Calculated properties

| Formula | Symmetry | System | Method | Remark | Result | experimental value |
|---|---|---|---|---|---|---|
| ThHg2 intermetallic | No. 194 | biaxial ε_∥ = -2.4%, (10-10) plane | r2SCAN | - | density of states within about 0.2 eV of the Fermi level 0.376 states/eV per atom; mean in-plane stress, positive in tension -3.055 GPa | - |
| rock-salt TaC | - | - | PBEsol | - | density of states within about 0.2 eV of the Fermi level 0.308 states/eV per atom; mean Fermi velocity 9.803 10⁵ m/s; shear modulus (Hill average) 226.5 GPa; Young's modulus (Hill average) 557.9 GPa; elastic constant C11 768.6 GPa; elastic constant C12 135.7 GPa | shear modulus = 220 GPa (B1, 300 K), Young's modulus = 487 GPa (nanoindentation), C11 = 550 GPa (B1, single crystal, neutron data), C12 = 150 GPa (B1, single crystal, neutron data) |
| CoAgCu4 intermetallic | No. 6 | - | PBEsol | - | density of states within about 0.2 eV of the Fermi level 0.590 states/eV per atom; spin polarisation near the Fermi level -50.40 %; largest spin moment on one atom 1.389 μB | - |
| VCr2Sn | Fm-3m | - | WC | doubtful | density of states within about 0.2 eV of the Fermi level 0.401 states/eV per atom; mean Fermi velocity 1.790 10⁵ m/s; spin polarisation near the Fermi level -75.82 %; largest spin moment on one atom 1.814 μB | - |
| NbMoCSi | No. 160 | biaxial ε_∥ = -2.4%, (11-20) plane | LDA | - | density of states within about 0.2 eV of the Fermi level 0.788 states/eV per atom; mean Fermi velocity 3.622 10⁵ m/s | - |
| Cr3Te | Fm-3m | - | r2SCAN | - | density of states within about 0.2 eV of the Fermi level 0.852 states/eV per atom; spin polarisation near the Fermi level -18.33 %; largest spin moment on one atom 1.058 μB | - |
| platinum nickel silicide (Pt3NiSi4) | No. 6 | biaxial ε_∥ = +2%, (010) plane | PBE | - | density of states within about 0.2 eV of the Fermi level 0.302 states/eV per atom; energy relative to the unstrained cell 7.639 meV/atom; mean in-plane stress, positive in tension 4.017 GPa | - |
| CaLa2CrO6 | R-3 | - | LAK | - | density of states within about 0.2 eV of the Fermi level 0.513 states/eV per atom; spin polarisation near the Fermi level 100 %; largest spin moment on one atom 2.088 μB | - |
| chromium selenide (CrSe) | No. 194 | - | WC | - | density of states within about 0.2 eV of the Fermi level 0.883 states/eV per atom; mean Fermi velocity 2.855 10⁵ m/s; largest spin moment on one atom 2.736 μB | ordered moment = 2.9 μB (powder, for Cr, in the basal plane, neutron diffraction) |
| TiPBr | - | sheet, in-plane uniaxial ε = -1.5%, ⊥ shortest lattice translation | PBEsol | - | density of states within about 0.2 eV of the Fermi level 0.199 states/eV per atom; energy relative to the unstrained cell 3.167 meV/atom; uniaxial stress, positive in tension -2.437 N/m | - |
| Sn3Se4Te2 | No. 156 | - | LAK | - | density of states within about 0.2 eV of the Fermi level 0.183 states/eV per atom | - |
| AgNO3 | No. 167 | - | PBEsol | - | density of states within about 0.2 eV of the Fermi level 1.047 states/eV per atom | - |
| Hf2N | P42/mnm | +2.4% biaxial strain in the (110) plane, other dimensions held | PBEsol | - | density of states within about 0.2 eV of the Fermi level 0.438 states/eV per atom; energy relative to the unstrained cell 26.01 meV/atom; mean in-plane stress, positive in tension 11.04 GPa | - |
| In2AlP2Bi | P3m1 | - | LDA | - | density of states within about 0.2 eV of the Fermi level 0.210 states/eV per atom | - |
| Ni6GaBi intermetallic | No. 25 | under biaxial strain of +4.5% in the (010) plane, other dimensions fixed | PBE | doubtful | density of states within about 0.2 eV of the Fermi level 0.991 states/eV per atom | - |
| ScTe2Sb3Se | No. 160 | - | r2SCAN+D3(BJ) | doubtful | density of states within about 0.2 eV of the Fermi level 0.107 states/eV per atom | - |
| half-Heusler LuPtBi | - | - | PBE | doubtful | density of states within about 0.2 eV of the Fermi level 0.056 states/eV per atom | - |
| CoPd2NiGe4 | Pm | -0.75% uniaxial strain along [001] | LDA | - | density of states within about 0.2 eV of the Fermi level 0.315 states/eV per atom; energy relative to the unstrained cell 0.317 meV/atom; uniaxial stress, positive in tension -0.976 GPa | - |
| AgCuAl intermetallic | No. 44 | cell parameters taken from NiCuAl | r2SCAN | - | density of states within about 0.2 eV of the Fermi level 0.196 states/eV per atom; mean Fermi velocity 12.37 10⁵ m/s | - |
| Mg3Li2Au intermetallic | No. 164 | biaxial ε_∥ = -1.5%, (10-10) plane | RPBE | - | density of states within about 0.2 eV of the Fermi level 0.349 states/eV per atom; energy relative to the unstrained cell 2.442 meV/atom; mean in-plane stress, positive in tension -1.398 GPa | - |
| palladium nickel silicide (PdNiSi2) | No. 11 | - | r2SCAN | - | density of states within about 0.2 eV of the Fermi level 0.289 states/eV per atom | - |
| Ni4MnCu3 | I4/mmm | - | WC | - | density of states within about 0.2 eV of the Fermi level 0.963 states/eV per atom; spin polarisation near the Fermi level -21.25 %; largest spin moment on one atom 3.224 μB | - |
| NbTiSi4 | Amm2 | - | r2SCAN | - | density of states within about 0.2 eV of the Fermi level 0.376 states/eV per atom | - |
| AgCuAl3 intermetallic | No. 10 | [100] axis strained uniaxially by +0.5% | LDA | - | density of states within about 0.2 eV of the Fermi level 0.271 states/eV per atom | - |